Computed values

PBE gives rock salt HfN an electronic density of states near the Fermi level (within about 0.2 eV) of 0.310 states/eV per atom, a Fermi velocity averaged over the Fermi surface of 10.70 10⁵ m/s, a Voigt–Reuss–Hill shear modulus of 160.0 GPa, an isotropic Young's modulus in the Voigt–Reuss–Hill (VRH) scheme of 401.3 GPa, a single-crystal elastic constant C11 of 594.1 GPa and a single-crystal elastic constant C12 of 110.6 GPa. In the lab, it shows a shear modulus of 141 GPa (isotropic average), a Young's modulus of 464 GPa (NaCl type), a C11 of 679 GPa (295 K, neutron scattering) and a C12 of 119 GPa (295 K, neutron scattering).